Simulation summary

Calculations on HNiOCl [Cm] (spins parallel) with HSE yield a largest single-site spin moment (m$_{max}$) of 1.682 Bohr magnetons.

Calculations on In$_{2}$GeS$_{4}$ [I$\bar{4}$m2] with PET-OMat-S (machine-learned potential) (remark: without LO-TO splitting) yield a top zone-centre optical mode of 301 cm^-1.

Calculations on kyanite (Al$_{2}$SiO$_{5}$) ((001) plane strained biaxially by +2%, remaining dimensions unchanged) with DD-r2SCANH (remark: doubtful: a label or description may not fit the structure that was computed) yield a calculated min. direct gap of 9.360 eV. Experiment gives unstrained Al2SiO5 (kyanite, P-1) a band gap of 9.4 eV (300 K, normal-incidence specular reflectance).

With PBEsol+DMFT, we obtain for Zr4HfVN6 [C2/m] a max. long-lived d moment (PM state) of 0.540 Bohr magnetons, a highest instantaneous on-site magnetic moment of the d electrons of 1.827 Bohr magnetons and a quasiparticle mass enhancement factor m*/m$_{b}$ of 1.285.

With GGA-PBEsol, we obtain for TiTcPdAl [F$\bar{4}$3m] an E$_{form}$ of -0.66 eV/atom.

Calculations on BaMgLa2O5 [Immm] with MACE-MPA-0 (machine-learned potential) yield an E$_{form}$ of -3.20 eV/atom.

With DD-PBE0, we obtain for SiO$_{2}$ [Ia$\bar{3}$d] a calculated min. direct gap of 10.63 eV. Experiment gives SiO2 (P42/mnm) an optical gap of 8.75 eV (single crystal, 290 K, optical absorption threshold).

Calculations on NbIrCo2 [Amm2] with SevenNet-0 (machine-learned potential) (remark: without LO-TO splitting) yield a top zone-centre optical mode of 196 cm^-1.

Calculations on InGa$_{4}$P$_{2}$N$_{2}$Sb [Cm] (under an applied pressure of 2.5 GPa) with PET-OMAD-S (machine-learned potential) yield a cell volume per atom of 17.8 Å3/atom.

With DFT-LDA, we obtain for Co5Al [P-62m] a cell volume per atom of 10.4 Å3/atom.

With r2SCANh, we obtain for Na$_{2}$AuCoO$_{4}$ [Pm] (+2% (100) biaxial strain) a calculated electronic band gap of 3.18 eV.

With DFT-LDA, we obtain for Au$_{3}$Cd$_{2}$AsO$_{6}$ [C2/m] a density of states within about 0.4 eV of the Fermi energy of 0.184 states/eV per atom.

With r2SCAN+rVV10, we obtain for GeBiTe3 [P21/m] a density of states within about 0.2 eV of the Fermi energy of 0.485 states/eV per atom.

With HISS+SOC, we obtain for HgCd$_{2}$SSe$_{2}$ [Imm2] a calculated electronic band gap of 1.36 eV.

With r²SCAN, we obtain for MgZr$_{7}$ [Immm] a density of 5.906 g/cm3, a mean nearest-neighbor separation of 3.005 Å, a unit cell dimension a of 3.127 Å, a b lattice parameter of 9.887 Å, a cell length c of 12.06 Å and an average nearest-neighbor distance at the 14-coordinate Mg site of 3.375 Å.

With PBEsol+U, we obtain for NaHoO$_{2}$ [C2/m] (P2/m ordered phase, 50% dissimilar pairs) a largest single-site spin moment (m$_{max}$) of 3.933 Bohr magnetons.

With BEEF-vdW, we obtain for Fe$_{2}$Co$_{2}$Al$_{7}$ [C2/m] (remark: doubtful) a cell volume per atom of 13.3 Å3/atom.

Calculations on VTi$_{2}$Si$_{3}$C$_{6}$ [P3m1] (under an applied pressure of 4 GPa) with WC yield a density of states within about 0.4 eV of the Fermi energy of 0.302 states/eV per atom.

Calculations on Sn$_{2}$SiGe$_{2}$ [R3m] with SevenNet-0 (machine-learned potential) yield a lowest zone-center optical phonon frequency (negative if imaginary) of 21.05 cm^-1.

With PBEsol+DMFT, we obtain for YNiIn [P6$_{3}$/mmc] a calculated electronic band gap of 0.00 eV.

With GGA-PBEsol, we obtain for Y2MnZrS6 [R3] (+1.6% biaxial strain in the (10-10) plane) a cell volume per atom of 22.3 Å3/atom.

With HSE06+D3(BJ), we obtain for Bi$_{2}$SSe$_{2}$ [C2/m] (under an applied pressure of 0.5 GPa) a calculated min. direct gap of 1.538 eV.

With DFT-LDA, we obtain for S2Se2VW [P-3m1, #164] (remark: doubtful) a cell volume per atom of 17.8 Å3/atom.

Calculations on Hf4ZrMn5 [P4/mmm] with GGA-PBEsol (remark: doubtful: the cell isn't fully relaxed) yield a cell volume per atom of 15.2 Å3/atom.